Au2ZnAgPd4In4 (Cm) by DFT (PBEsol) -> volume 17 Å³ per atom
ZrW$_6$B$_7$ (C2/c, no. 15), far pair by DFT (r2SCAN) (remark: doubtful) -> interaction energy of the pair (negative for attraction) 0.017 eV
TiVMoPt(110) slab (F$\bar{4}$3m, no. 216), 8.7 Å film by DFT (r2SCAN) -> density of states within about 0.2 eV of the Fermi level 0.869 states/eV per atom
tetragonal barium titanate, Sr-on-Ba substitution, 1 in 8 by DFT (r2SCAN) -> substitution energy -0.2 eV
CuAgAl2Te4 (I-4) by PBE0 -> calculated band gap 2.7 eV
cadmium metavanadate (Amm2, no. 38) by hybrid DFT (HSE06) -> lattice constant a 5.173 Å, lattice constant b 5.888 Å, lattice constant c 10.19 Å, density 3.321 g/cm³, mean distance to the nearest neighbour 1.770 Å, mean distance from V to its nearest neighbour 1.595 Å [experiment: CdV2O6 (C2/m): density = 4280 kg/m³, or 4.28 g/cm³]
BaMg$_2$Si$_2$(100) slab (I4/mmm, no. 139), 11.5 Å film by MVS -> work function 3.2 eV
W$_3$Ni$_2$N (P4$_1$32, no. 213) by PBEsol+DMFT -> largest lasting moment of a d shell in the paramagnet 0.073 μB, largest instantaneous moment of a d shell 1.061 μB
Ag$_2$GeSTe$_2$ (Cmc2$_1$, no. 36) by r2SCAN+SOC -> calculated band gap 0.2 eV
Al$_2$BAs$_3$, (010) slab, about 11 Å thick (on the ordered crystal's own axes), with P for the outermost As by mBEEF -> electron affinity 3.9 eV
YCu$_3$P$_2$ (P$\bar{1}$, no. 2), neutral vacancy on the Y sublattice, 24-atom cell by DFT (r2SCAN) (remark: doubtful: this method may have relaxed the cell to another structure than the given one) -> density of states within about 0.4 eV of the Fermi level 0.273 states/eV per atom
HfTi5N5 (C2/m) by PBEsol+DMFT -> largest lasting moment of a d shell in the paramagnet 0.139 μB, largest instantaneous moment of a d shell 1.512 μB
NdCoAsO (P4/nmm, no. 129) by PBEsol+U -> density of states within about 0.2 eV of the Fermi level 0.251 states/eV per atom, spin polarisation near the Fermi level 34.18 %, largest spin moment on one atom 2.841 μB [experiment: ordered moment = 1.39 μB (tetragonal ZrCuSiAs type, for Nd, 0.3 K, powder neutron diffraction)]
InHS (P$\bar{1}$, no. 2), neutral vacancy on the H sublattice, 24-atom cell, from the pure elements by r2SCAN+D3(BJ) (remark: doubtful: it includes the strain energy of another functional's geometry) -> defect formation energy 2.2 eV
V2AlC MAX phase (P63/mmc), Ta substituting for V, 1 in 16 by OFR2 (remark: doubtful: it includes the strain energy of another functional's geometry) -> substitution energy 0.3 eV
dicalcium cuprate (Immm, no. 71), Y-on-Ca substitution, 10% Y by r2SCAN+SOC -> density of states within about 0.4 eV of the Fermi level 0.174 states/eV per atom
ordered CuTe$_{0.5}$Se$_{1.5}$(010) slab (Cc, no. 9), 11.4 Å film by hybrid DFT (HSE06) -> electron affinity 4.0 eV
pentaniobium trisilicide (Fmmm, no. 69), Ti-on-Nb substitution (11-fold site), 1 in 20 by optB88-vdW (remark: doubtful: it includes the strain energy of another functional's geometry) -> substitution energy -0.3 eV
WMo2Al8 (C2/m), Hg substituting for Al (next to 8 Al, 3 Mo and 1 W), 1 in 24 by DFT (PBEsol) -> density of states within about 0.4 eV of the Fermi level 0.296 states/eV per atom
Ti$_3$VO$_8$ (Immm, no. 71) by DFT (PBEsol) -> density of states within about 0.4 eV of the Fermi level 0.308 states/eV per atom, spin polarisation near the Fermi level 79.08 %, largest spin moment on one atom 0.831 μB, energy of mixing from VO2 and TiO2 in the P42/mnm structure 24.71 meV/atom
Mn3Co5 (Pmm2) by MACE-MPA-0 (machine-learned potential) -> elastic Debye temperature 473.5 K
SrYAuS$_3$ (P2$_1$/m, no. 11) by hybrid DFT (HSE06) -> calculated band gap 1.2 eV
monoclinic tantalum ditelluride (C2/m, no. 12), La-on-Ta substitution (site 1 of 2), 1 in 9 by HISS -> density of states within about 0.4 eV of the Fermi level 0.371 states/eV per atom
La$_3$Sb$_2$S(10$\bar{1}$0) slab (P$\bar{3}$m1, no. 164), 7.7 Å film by DFT (r2SCAN) -> work function 2.8 eV
BaAgSeF (P4/nmm), (100) surface, 8.6 Å film by hybrid DFT (HSE06) -> ionization potential 4.2 eV
ordered Hg$_{0.75}$Zn$_{0.25}$Te (R3m, no. 160) by SOGGA -> calculated gap between filled and empty levels 0.000 eV
K$_2$TeBr$_4$ (I4/mmm, no. 139) by DFT (PBEsol) -> volume 35 Å³ per atom
Hf$_7$TiC$_6$N$_2$ (Cm, no. 8), neutral C on the N site (site 2 of 2), 32-atom cell by hybrid DFT (HSE06) -> density of states within about 0.4 eV of the Fermi level 0.109 states/eV per atom
Y$_4$Ir$_7$Ge$_6$ (Im$\bar{3}$m, no. 229) by DFT (PBEsol) -> bulk modulus 175 GPa
H$_2$Cd$_2$SO$_6$ (C2/c, no. 15), Zn-on-Cd substitution, 1 in 8 by DD-RSH-CAM -> calculated widest gap near the Fermi level 7.062 eV, calculated gap between filled and empty levels 7.062 eV
Nb$_3$Au$_2$(110) slab (I4/mmm, no. 139), 7.2 Å film by vdW-DF2 -> calculated band gap 0.0 eV
hexagonal YH$_3$O$_3$(0001) slab, 3.5 Å film by hybrid DFT (HSE06) -> electron affinity 1.0 eV